DFT results

crystal, symmetry, system, theory, remark, result, measured
magnesium chromate, "Cmcm, no. 63", +2% strain applied along the [001] axis, PET-OMAD-S (machine-learned potential), -, volume 12.3 Å3/atom, unstrained MgCrO4 (Cmcm): volume = 11.78 Å³/atom (diffraction)
Cd1 O3 Pb1 Zn1, "P4mm, no. 99", -, rev-vdW-DF2, -, "near-Fermi-level density of states (DOS, window half-width ≈ 0.4 eV) 0.073 states/eV per atom", -
lanthanum disilicate, "Fd3̄m, no. 227", -, MACE-MPA-0+D3(BJ) (machine-learned potential), -, Hill shear modulus 104.1 GPa; Young's modulus (Voigt–Reuss–Hill average) 267.6 GPa; C11 336.0 GPa; C12 143.2 GPa; C44 109.6 GPa, -
Pb3 Se1 Te2, "P3̄m1, no. 164", keeping the Sn₃SeTe₂ lattice, r²SCAN, -, ⟨dNN⟩ 3.103 Å; mean distance between the lead site and the 6 closest atoms 3.127 Å, -
Al1 Ga1 O3, "R3c, no. 161", -, AM05, -, volume 9.1 Å3/atom, -
CaTaO3, Pm-3m, -, optB88-vdW, -, "near-Fermi-level density of states (DOS, window half-width ≈ 0.2 eV) 0.235 states/eV per atom; Hill shear modulus 68.70 GPa; Young's modulus (Voigt–Reuss–Hill average) 184.5 GPa; C11 411.6 GPa; C12 87.46 GPa; C44 35.32 GPa", -
Ag1 F6 Fe1 Zn1, "P321, no. 150", -, r²SCAN, -, magnetic moment per atom 0.18 μB per atom, -
Mo1 S8 V2 W1, "Pmm2, no. 25", -1.5% (010) biaxial strain, PBE+D3(BJ), doubtful, "near-Fermi-level density of states (DOS, window half-width ≈ 0.4 eV) 0.459 states/eV per atom", -
O4 Ru1 W1, "Cmmm, no. 65", under 8 GPa, r²SCAN+rVV10, -, "near-Fermi-level density of states (DOS, window half-width ≈ 0.2 eV) 0.371 states/eV per atom", -
Al1 Ga5 N6, "P31m, no. 157", -, r²SCAN, -, conduction-band effective mass 0.20 m0, -
aluminum nitride, -, +0.8% strain applied along the [0001] axis, r²SCAN, without LO-TO splitting, top zone-centre optical mode 739 cm⁻¹, "AlN (F-43m): highest zone-centre phonon = 646 cm⁻¹ (film, infrared spectroscopic ellipsometry)"
silver bismuth sulfide, "R3̄m, no. 166", input structure in space group P3̄m1, PBE, doubtful: it includes the strain energy of another functional's geometry, ΔE (vs. R3̄m phase) 0.21 meV atom⁻¹, -
NaBiSn2O6, P4mm, -, r²SCAN, -, conduction-band effective mass 0.30 m0, -
Mg2 O5 Zn3, "Cm, no. 8", -1% (001) biaxial strain, SevenNet-0 (machine-learned potential), -, volume 12.3 Å3/atom, -
In2GaAlSb4, Pmm2, -, SevenNet-l3i5 (machine-learned potential), -, bulk modulus K 36 GPa, -
InGaSSe, -, "sheet, +1% biaxial strain in its plane", HSE06@PBE, -, calculated Eg 2.16 eV, -